First-principles data

Compound & Symmetry & Case & expt. & Method & Remark & Result \\
\hline
hcp Ag & P6₃/mmc, hexagonal & +0.75% isotropic strain within the (11-20) plane & unstrained Ag (P63/mmc): volume 17.81 Å³/atom (diffraction) & r2SCAN & - & mean atomic volume 17.5 Å3/atom \\
ordered AlAs₀.₅Sb₀.₅ & P3m1, trigonal & -3% biaxial strain in (0001), no Poisson relaxation & - & GW (G₀W₀@PBE) & - & calculated band gap 1.13 eV \\
TaSiC₂ & P3m1, trigonal & -1.5% uniaxial strain parallel to [11-20] & - & LDA & - & lattice parameter a 3.179 Å; lattice parameter c 16.44 Å; theoretical density 8.143 g/cm³; average nearest-neighbor distance 1.944 Å; shortest Ta nearest-neighbour distance 2.021 Å; maximum first-shell Ta–neighbour separation r_max 2.140 Å \\
cubic BaZrO₃ & Pm-3m, cubic & - & - & PBEsol & doubtful: two programs disagree under PBEsol & bulk modulus B0 163 GPa \\
Ge2CO6 & C222 & - & - & r2SCAN & - & calculated Eg (direct) 4.265 eV \\
CdPb3O4 & - & sheet & - & PBEsol & - & average nearest-neighbor distance 2.232 Å; vertical distance between the top and bottom atoms 2.401 Å; lattice parameter a 4.294 Å; unit-cell parameter b 7.730 Å; ⟨d⟩ from the Pb site to its 4 NNs 2.334 Å \\
WS₂ & - & two-dimensional (2D) nanosheet, uniaxial ε = +4.5% along the shortest lattice translation & - & GFN1-xTB (tight binding) & without LO-TO splitting & top zone-centre optical mode 439 cm-1 \\
YTaO₄ & P2₁, monoclinic & -1% isotropic strain within the (010) plane & - & PBE & - & maximum first-shell Ta–neighbour separation r_max 2.177 Å; (010) out-of-plane strain 0.690 % \\
IrPtAgAl & P4mm, tetragonal & - & - & SevenNet-l3i5 (machine-learned potential) & without LO-TO splitting & top zone-centre optical mode 381 cm-1 \\
SiO₂ & C2/c, monoclinic & -3% uniaxial strain parallel to [010] & unstrained SiO2 (rutile (stishovite), P42/mnm): highest zone-centre phonon 967 cm⁻¹ (Raman scattering) & PBEsol & without LO-TO splitting & top zone-centre optical mode 1235 cm-1 \\
Dy₂Ni₂₁B₆ & Fm-3m, cubic & - & - & PBE & - & mean atomic volume 10.4 Å3/atom \\
AlBN₂ & P-3m1, trigonal & - & - & PBE+D4 & - & mean atomic volume 11.9 Å3/atom \\
MoCoZn₂ & P4/mmm, tetragonal & sheared by +2.25% between the [001] and [110] axes & - & RPBE & - & net spin moment 0.43 Bohr magnetons per atom \\
PbSb₂Te₄ & R-3m, rhombohedral & - & a = 4.35, c = 41.712 Å (X-ray diffraction) & r2SCAN+rVV10 & - & lattice parameter a 4.368 Å; lattice parameter c 42.39 Å; theoretical density 6.837 g/cm³; average nearest-neighbor distance 3.090 Å; shortest Sb nearest-neighbour distance 3.011 Å; maximum first-shell Sb–neighbour separation r_max 3.187 Å \\
In₆AlN₇ & C2/m, monoclinic & - & - & PBE & - & theoretical density 7.762 g/cm³; average nearest-neighbor distance 2.230 Å; lattice parameter a 10.35 Å; unit-cell parameter b 4.643 Å; lattice parameter c 7.326 Å; conventional unit-cell parameter β 98.16 degrees \\
Eu₃In₄Si₆ & P-3m1, trigonal & - & - & PBE+U & - & net spin moment 1.62 Bohr magnetons per atom \\
Li₂TlAl & Fm-3m, cubic & - & - & PBEsol & without LO-TO splitting & top zone-centre optical mode 328 cm-1 \\
beta-Ge₃N₄ & - & - & - & RPBE & - & calculated band gap 2.21 eV \\
GaTe & - & two-dimensional (2D) nanosheet & - & PBEsol & - & lowest zone-center optical phonon frequency (negative if imaginary) 43.07 cm-1 \\
MgAl & R-3m & -3% uniaxial strain along [1-100] & - & MEAM (force field) & - & mean atomic volume 19.6 Å3/atom \\
CsKSe & F-43m, cubic & - & - & PBEsol & - & bulk modulus B0 15 GPa \\
CsKH2F4 & I422 & +0.8% biaxial strain in the (001) plane & - & PBEsol & - & strain energy per atom 0.020 meV/atom; average in-plane stress (tensile positive) 0.380 GPa \\
RuPdNi2Ge4 & Pm & - & - & BLYP & - & mean atomic volume 16.0 Å3/atom \\
Zr2Si4C5 & R-3m & - & - & rev-vdW-DF2 & - & N(E) within ~0.4 eV of EF 0.211 states/eV per atom \\